Computed values

Task: estimate the r2SCAN meta-GGA result for CaLa2ZrO6 [R3].
Answer: ε(0) 21.0

Task: estimate the BEEF-vdW result for Y2AlGaO4S2 [I4mm].
Answer: electron band mass 0.30 m_e

Q: What does HSE06 hybrid DFT give for Rh3Al [Pm-3m]?
A: The density of electronic states g(E) within roughly 0.2 eV on either side of the Fermi level is 0.540 states/eV per atom and the mean carrier speed at the Fermi energy is 5.118 10⁵ m/s.

Task: estimate the r2SCAN meta-GGA result for AgAlSnS4 [I-4].
Answer: minimum optical phonon frequency ω_min at the Γ point (imaginary modes negative) 57.58 cm^-1, mean clamped-ion dielectric constant 5.628, zero-frequency electronic refractive index (directional average) 2.372 and extraordinary minus ordinary refractive index -0.039

Q: What does r2SCAN meta-GGA give for Ta3Pd [Pm-3n]?
A: The minimum optical phonon frequency ω_min at the Γ point (imaginary modes negative) is 81.71 cm^-1.

Q: What does HSE06+D3 give for CaN2Cl2 [C2/m] (+1.6% biaxial strain in the (001) plane)?
A: The d_max from N to its first coordination shell is 1.102 Å and the out-of-plane strain ε_⊥ for the (001) orientation is -1.191 %.

Q: What does r²SCAN+SOC give for Sc4BiAs2Te [Cmmm]?
A: The E_form is -1.28 eV per atom.

Q: What does r²SCAN+D3(BJ) give for NbTi3Si2Ge2 [Pm]?
A: The average volume per atom is 15.2 Å³ per atom.

Task: estimate the PET-MAD-S 1.6 (machine-learned potential) result for AuCu2VSe4 [P-42m].
Answer: elastic modulus C44 13.81 GPa, ν_H 0.272, polycrystalline longitudinal sound velocity 3.174 km s⁻¹, speed of sound (shear waves, polycrystal) 1.777 km s⁻¹ and elastic Debye temperature θ_D 206.6 K

Task: estimate the DFT (PBEsol) result for Mo2Ru4CuAl [R-3m] (remark: without LO-TO splitting).
Answer: ω_max(Γ) 345 cm^-1

Task: estimate the SCAN+rVV10 result for NbMoSi4 [P4/mmm].
Answer: average volume per atom 13.9 Å³ per atom

Task: estimate the DFT (PBEsol) result for KO8 [I4mm].
Answer: E_form -0.39 eV per atom

Task: estimate the r2SCAN meta-GGA result for NaRuF6 [R-3] (-1% biaxial strain in the (0001) plane).
Answer: average volume per atom 14.4 Å³ per atom

Q: What does DFT (PBEsol) give for HfPtAuCu [I-4m2]?
A: The average volume per atom is 15.7 Å³ per atom.

Task: estimate the r2SCAN meta-GGA result for Cd2SeS [P3m1] (4 + 4 superlattice).
Answer: ρ 5.146 g cm⁻³, average nearest-neighbor distance 2.588 Å, a 4.251 Å, c-axis lattice parameter 27.70 Å, average bond length from S to its 4 closest atoms 2.566 Å and average bond length from Se to its 4 closest atoms 2.638 Å

Task: estimate the DFT (PBEsol) result for ZnGaAsO [Pca21].
Answer: calculated minimum direct band gap 0.356 eV

Q: What does DFT (PBEsol) give for SrSbAs [P3m1]?
A: The density of electronic states g(E) within roughly 0.2 eV on either side of the Fermi level is 0.221 states/eV per atom, the free-carrier plasma energy averaged over all directions is 2.856 eV, the bare in-plane plasma frequency ω_p,ab is 3.426 eV, the (ρλ)_avg over directions is 50.31 10⁻¹⁶ Ω m² and the resistivity–mean free path product in the basal plane is 35.71 10⁻¹⁶ Ω m².

Q: What does PET-OMAD-S (machine-learned potential) give for Li6AsSb [P-6m2] (remark: without LO-TO splitting)?
A: The ω_max(Γ) is 458 cm^-1.

Task: estimate the DFT-LDA result for NiSe [R-3m].
Answer: average volume per atom 16.7 Å³ per atom
When NiSe (P63/mmc) is measured, the volume is 15.51 Å³/atom (diffraction).

Q: What does DFT (PBEsol) give for BaLaCd2Sn2 [P-3m1] (remark: without LO-TO splitting)?
A: The ω_max(Γ) is 157 cm^-1.

Q: What does r2SCAN meta-GGA give for FeAgO4 [I-4]?
A: The B_0 is 26 GPa.

Q: What does HSE06 hybrid DFT give for Hf3TiCN3 [P3m1] (remark: doubtful: it includes the strain energy of another functional's geometry)?
A: The E_form is -1.47 eV per atom.

Task: estimate the AM05 result for Sr6Ag3AlSn2 [C2].
Answer: density of electronic states g(E) within roughly 0.4 eV on either side of the Fermi level 0.705 states/eV per atom

Task: estimate the HSE06 hybrid DFT result for rutile TiO2 [P42/mnm] (remark: without LO-TO splitting).
Answer: ω_max(Γ) 829 cm^-1
In the lab, it shows a highest zone-centre phonon of 826 cm⁻¹ (rutile, B2g, highest Raman-active mode).

Q: What does DFT (PBEsol) give for CuGa3As2Te2 [P-4m2]?
A: The minimum optical phonon frequency ω_min at the Γ point (imaginary modes negative) is 47.76 cm^-1, the κ_l,avg (300 K) is 13.26 W/m-K, the 300 K lattice thermal conductivity (LTC) transverse to the c axis is 14.68 W/m-K, the c-axis lattice thermal conductivity at room temperature is 10.41 W/m-K and the orientation-averaged phonon thermal conductivity at room temperature for isotopically pure material is 13.58 W/m-K.

Q: What does MACE-MPA-0+D3(BJ) (machine-learned potential) give for AcF2I [P-3m1] (-2.4% uniaxial strain along [1-100])?
A: The tension-positive uniaxial stress is -2.441 GPa.

Q: What does DFT (PBEsol) give for LaYInCd [F-43m]?
A: The average volume per atom is 27.4 Å³ per atom.

Q: What does rVV10 give for In2BiSbS2 [Cm]?
A: The electron band mass is 0.12 m_e.

Q: What does r2SCAN meta-GGA give for Cu5Sn [R32]?
A: The E_form is 0.05 eV per atom.

Task: estimate the HSE06 hybrid DFT result for ZrHf2O6 [Cm].
Answer: calculated band gap 5.66 eV

Q: What does r²SCAN+rVV10 give for SrPb2SnTe4 [P4/mmm]?
A: The average volume per atom is 34.5 Å³ per atom.

Task: estimate the r2SCAN meta-GGA result for Ca3Nb2O8 [C2/m].
Answer: electron band mass 1.82 m_e